Calculated properties

Q: What does r²SCAN give for Cs₄BiAsO₅ (Cm)?
A: The mean atomic volume is 26.7 A^3/atom.

Q: What does PET-OMat-S (machine-learned potential) give for Fe₂Pt₃Ni₂ (Cm) (-2% biaxial strain parallel to (010))?
A: The mean atomic volume is 12.7 A^3/atom.

Q: What does GGA-PBEsol give for Ta₂WCo₅Ni₄ (Pmm2)?
A: The mean atomic volume is 11.6 A^3/atom.

Q: What does GGA-PBEsol give for Ta₅C₃P₂ (R3̄m)?
A: The mean atomic volume is 12.7 A^3/atom.

Task: estimate the r2SCAN+D3(BJ) result for C₇Br₉N (Fdd2).
Answer: mean atomic volume 23.5 A^3/atom

Task: estimate the r²SCAN result for CoPtPd₂ (Pmmm).
Answer: mean atomic volume 14.3 A^3/atom

Q: What does SevenNet-0 (machine-learned potential) give for Cs3Ag3P2 (R-3m)?
A: The mean atomic volume is 33.8 A^3/atom.

Task: estimate the LDA result for GaPbBi₂ (Fm3̄m).
Answer: mean atomic volume 27.0 A^3/atom

Task: estimate the r²SCAN result for ZnGeP₂ (R3m).
Answer: mean atomic volume 20.1 A^3/atom
As measured, ZnGeP2 (I-42d) has a volume of 20.05 Å³/atom (diffraction).

Task: estimate the r2SCAN+SOC result for Sc₈AsP₃Sb₄ (I4/mmm).
Answer: mean atomic volume 22.4 A^3/atom

Task: estimate the r²SCAN result for Ba₂Sc₂P₂O (I4/mmm).
Answer: mean atomic volume 27.8 A^3/atom

Q: What does PET-MAD-S 1.6 (machine-learned potential) give for PtAgCuAl (Pmmm) (-1.6% biaxial strain in the (001) plane)?
A: The mean atomic volume is 14.2 A^3/atom.

Q: What does HSE06+D3 give for SiSe2 (Ibam)?
A: The mean atomic volume is 30.0 A^3/atom.
Measurements on it find a volume of 28.25 Å³/atom (diffraction).

Q: What does BEEF-vdW give for TiWRu₃Co₂Ni (I2₁2₁2₁) (at 8 GPa)?
A: The mean atomic volume is 12.7 A^3/atom.

Task: estimate the SevenNet-0 (machine-learned potential) result for ReFe₂Al (F4̄3m).
Answer: mean atomic volume 12.9 A^3/atom

Q: What does HSE give for Rh3GaC (Pm-3m)?
A: The mean atomic volume is 12.7 A^3/atom.

Task: estimate the PET-OMAD-S (machine-learned potential) result for Na₂BePbP₂ (P3m1) (-3% biaxial strain parallel to (0001)).
Answer: mean atomic volume 20.4 A^3/atom

Q: What does GGA-PBEsol give for Mn₂Ir (C2/m)?
A: The mean atomic volume is 11.6 A^3/atom.

Q: What does GGA-PBEsol give for MgZrZn (P4/nmm)?
A: The mean atomic volume is 19.1 A^3/atom.

Task: estimate the GGA-PBEsol result for Gd₃AsO₇ (C222₁).
Answer: mean atomic volume 12.8 A^3/atom

Task: estimate the PET-OMAD-S+D3(BJ) (machine-learned potential) result for Al₃B₄P₅As₂ (Imm2) (+1.5% biaxial strain parallel to (010)).
Answer: mean atomic volume 15.5 A^3/atom

Q: What does HSE give for Mo₄Rh₈Co₃Ru (Cm)?
A: The mean atomic volume is 13.5 A^3/atom.

Q: What does TM give for Rb₃N (Pm3̄m)?
A: The mean atomic volume is 50.6 A^3/atom.

Q: What does GGA-PBEsol give for AuAgF₆ (P3)?
A: The mean atomic volume is 16.7 A^3/atom.